Mn2Co4SnSb (R-3m); LDA (VWN); largest spin moment on one atom: 3.074 μB
RbNdTe2 (R-3m), in the unit cell of KNdTe2; DFT-PBE; density of states within about 0.2 eV of the Fermi level: 3.923 states/eV per atom; mean Fermi velocity: 0.267 10⁵ m/s; spin polarisation near the Fermi level: 100 %; largest spin moment on one atom: 3.207 μB
VMnZn6 (P4/mmm), -0.8% isotropic strain within the (001) plane; AM05 (remark: doubtful); density of states within about 0.2 eV of the Fermi level: 0.415 states/eV per atom; spin polarisation near the Fermi level: -1.85 %; largest spin moment on one atom: 2.451 μB
BeMnSeS (Pmm2); SevenNet-l3i5 (machine-learned potential) (remark: not the ground state); shear modulus (Hill average): 25.92 GPa; Young's modulus (Hill average): 69.89 GPa
AgCuCl2 (P-4m2); vdW-DF-cx (remark: doubtful: it relaxed to a cell whose proportions differ from the given one's by over 8%; without LO-TO splitting); highest zone-center phonon: 248 cm-1
SnSiO4 (Cmmm), -0.75% biaxial strain in the (001) plane; rigid-ion Morse (force field); volume: 10.0 Å³/atom
PtIn2 (Fm-3m); PET-OMAD-S (machine-learned potential); volume: 21.6 Å³/atom [measured: volume 21.48 Å³/atom (diffraction)]
Hf4ZrN5 (R-3m), at 5 GPa; PW91; density of states within about 0.2 eV of the Fermi level: 0.313 states/eV per atom
Pt2Mg3 (P63/mmc); PET-OMAD-S (machine-learned potential); shear modulus (Hill average): 21.26 GPa; Young's modulus (Hill average): 58.43 GPa; elastic constant C11: 92.82 GPa; elastic constant C12: 65.08 GPa; elastic constant C13: 62.63 GPa; elastic constant C33: 142.8 GPa
MnCo7 (P4/mmm), +2.4% (001) biaxial strain, out-of-plane dimension fixed; MEAM (force field); energy relative to the unstrained cell: 15.85 meV/atom; mean in-plane stress, positive in tension: 9.004 GPa
Sn4Se5S3 (Cm); MACE-MPA-0+D3(BJ) (machine-learned potential); volume: 24.3 Å³/atom
ZrMoC2 (P4/mmm), +2.25% strain applied along the [001] axis; revPBE; volume: 11.8 Å³/atom